{"formula": "Au3 O8 Rb7 W2", "sg": "P-3m1", "xc": "HSE", "calculated band gap [eV]": 1.97}
{"formula": "B2 H2 Na2 O5", "sg": "P2/c", "xc": "HSE", "calculated band gap [eV]": 6.38}
{"formula": "sodium gallate", "sg": "I-42d", "xc": "r²SCAN", "calculated band gap [eV]": 3.45}
{"formula": "Ir1 Lu2 Ni1", "sg": "Fm-3m", "xc": "GGA-PBEsol", "calculated band gap [eV]": 0.00}
{"formula": "As1 B1 Hg6 O7", "sg": "R3", "xc": "r²SCAN", "calculated band gap [eV]": 1.82}
{"formula": "Cl1 O4 Sb3", "sg": "P2/c", "xc": "HSE", "calculated band gap [eV]": 3.81}
{"formula": "vacancy-ordered double perovskite potassium hexachloropalladate(IV)", "xc": "r²SCAN", "calculated band gap [eV]": 1.32}
{"formula": "lithium cadmium borate", "sg": "P-6", "xc": "GW (G0W0 from r2SCAN)", "calculated band gap [eV]": 4.75}
{"formula": "Au4 Cs3 K1", "sg": "Im-3m", "xc": "DD-r2SCANH with spin-orbit coupling", "calculated band gap [eV]": 0.86}
{"formula": "F2 K3 Na1 O6 P2", "sg": "P-3m1", "xc": "HSE", "calculated band gap [eV]": 6.37}
{"formula": "Tl1 Yb2", "sg": "P6₃/mmc", "xc": "r²SCAN", "calculated band gap [eV]": 0.00}
{"formula": "Ge2 H1 N3", "sg": "Cmc2₁", "xc": "r²SCAN", "calculated band gap [eV]": 3.54}
{"formula": "Ag1 La1 Sb2", "sg": "P4/nmm", "xc": "r2SCAN+rVV10", "calculated band gap [eV]": 0.00, "experiment": "band gap 0 eV (a metal, no gap)"}
{"formula": "Ba1 Bi1 Na1", "sg": "P6₃/mmc", "xc": "HSE", "calculated band gap [eV]": 0.00}
{"formula": "In1 K1 S2", "sg": "I-42d", "xc": "HSE", "calculated band gap [eV]": 2.94}
{"formula": "potassium aluminum molybdate", "sg": "P-3m1", "xc": "evGW0", "calculated band gap [eV]": 7.25}